Calculated properties

At the r2SCAN meta-GGA level, Ga1 Mn1 Ni3 in C2/m, #12 (elements: metals) shows a minimum site-exchange energy of two unlike atoms of 0.02 eV.
According to r2SCAN meta-GGA, Ge1 La1 Pt1 in I4₁md, #109 has a ΔEf of -1.21 eV per atom.
At the r2SCAN meta-GGA level, Ag5 In3 in C2/c, #15 shows a D_calc of 9.49 g/cc, a decomposition energy ΔEd (compound minus competing phases) of 19 meV per atom, a cohesive energy (E_coh) of 2.73 eV per atom and an electronic DOS g(EF) of 0.30 per eV per atom.
At the r2SCAN+rVV10 level, ZrNbO4F in P2221 shows a D_calc of 4.79 g/cc, a decomposition energy ΔEd (compound minus competing phases) of 48 meV per atom and a cohesive energy (E_coh) of 6.92 eV per atom.
According to HSE06 hybrid DFT, MnIrO4 in I41md has a calculated E_gap of 1.25 eV.
At the r2SCAN+D4 level, platinum sesquisulfide in R-3m, #166 shows a shear modulus of 37 GPa and a modulus of elasticity of 90 GPa.
According to r2SCAN+rVV10, As1 Nb3 in P4₂/n, #86 has an average volume per atom of 17.2 Å³ per atom. Experimentally, it has a volume of 17.22 Å³/atom (diffraction).
At the DFT-LDA level, Mo1 Si1 Zr1 (0 0 1) in Pnma, #62 shows a surface energy of 2.70 J/m^2.
According to r2SCAN+rVV10, the (013) surface of CsGaP in Immm has a surface energy of 0.38 J/m^2.
According to r2SCAN0, O32 Si7 Sr16 W1 in P1, #1 has a net magnetic moment μ of 0.00 μB/atom.
At the BEEF-vdW, on RPBE's structures level, 1T-platinum diselenide (0001) shows an adsorption energy ΔE_O calculated with the BEEF-vdW functional of 2.30 eV, an E_ads of OOH (BEEF-vdW) of 4.84 eV and a difference in adsorption energies (O minus OOH) at the BEEF-vdW level of -2.55 eV.
According to r2SCAN meta-GGA, the (10-10) surface of Ba3Sc2WO9 in P-3m1 (remark: with the H2O and NH3 split) has a cation-site adsorption energy of H₂O relative to that of NH₃ of -0.93 eV.
At the HSE06 hybrid DFT level, B6 Ba6 Cr1 O18 Y1 in R-3, #148 (remark: the magnetic order is undecided) shows a net magnetic moment μ of 0.09 μB/atom.
According to r2SCAN meta-GGA, In1 Li1 Mg2 Te4 (0 0 1) in I-42m, #121 has a surface energy of 0.50 J/m^2.
According to r2SCAN meta-GGA, Cs1 Ge4 Li12 Na3 O16 in I4/m, #87 has a bulk modulus K of 72 GPa.
At the r2SCAN meta-GGA level, the (110) surface of Ho2Ge2O7 in Fd-3m (remark: 4f levels left out) shows an IP of 6.07 eV.
At the HSE06 hybrid DFT level, Li6 Nb2 O7 in C2/c, #15 shows an average volume per atom of 9.5 Å³ per atom.
According to r2SCAN+rVV10, As1 Cd1 Ga1 S1 (0 1 0) in Pca2₁, #29 has an ionization potential (semilocal DFT) of 5.31 eV and a CBM depth below vacuum (semi-local functional) of 4.03 eV.
At the r2SCAN meta-GGA level, Ag16 Al15 Sb1 Se24 Te8 (1 1 0) in P1, #1 shows a surface energy of 0.36 J/m^2.
At the r2SCAN+U level, Ni8Rh15TiO32 in Cm (remark: the magnetic order is undecided) shows a largest local moment of 1.64 μB, a magnetization of 0.21 T and an energy gain of the FM state over the most stable alternative spin configuration of -12 meV per magnetic atom.
According to HSE06 hybrid DFT, Ag2 As1 Cu1 O4 in P1, #1 has a calculated minimum direct energy gap of 1.70 eV and a calculated energy gap including spin-orbit interaction of 1.07 eV.
At the an estimate of Ce³⁺'s light (r2SCAN+U ΔSCF and a learned potential's force constants) level, dolomite-type SrSn(BO₃)₂ shows an estimated Stokes shift for trivalent cerium of 0.18 eV and a predicted full width at half maximum of each of the two Ce³⁺ emission sub-bands at 300 K of 178 meV.
At the r2SCAN meta-GGA level, NiV15Si8O56 in R3 shows a bulk modulus K of 68 GPa.
According to r2SCAN meta-GGA, Ag2 Al2 S3 Te1 in C2, #5 has a single-particle level of the hole polaron measured from the VBM of 0.36 eV and a hole self-trapping energy of 0.08 eV.